| Compound | Symmetry | Theory | Volume [Å³ per atom] | measured |
|---|---|---|---|---|
| CuAl3 | I4/mmm, #139 | DFT-LDA | 14.3 | - |
| rock-salt strontium sulfide | - | r2SCAN meta-GGA | 27.7 | volume = 27.26 Å³/atom (diffraction) |
| Sn2Co | I4/mcm, #140 | DFT (PBE) | 18.6 | volume = 18.42 Å³/atom (diffraction) |
| HfMoN2 | P-6m2 | SevenNet-l3i5 (machine-learned potential) | 11.0 | - |
| ordered Na0.75Li0.25H | Pm-3m, #221 | DFT (PBE) | 12.8 | - |
| Hf2TaC2N | P-3m1, #164 | DFT (PBE) | 11.8 | - |
| zinc-blende AlP | F-43m | DFT (PBEsol) | 20.4 | - |
| SrCd2P2 | P-3m1 | PET-OMat-S (machine-learned potential) | 24.4 | - |
| cubic boron arsenide | F-43m, #216 | GFN1-xTB (tight binding) | 13.1 | volume = 13.63 Å³/atom (diffraction) |
| W2RuAl5 | P4/mmm | r2SCAN meta-GGA | 14.8 | - |
| rock-salt calcium selenide | - | DFT (PBEsol) | 25.4 | - |
| stishovite (silica) | - | DFT-LDA | 7.7 | volume = 7.75 Å³/atom (diffraction) |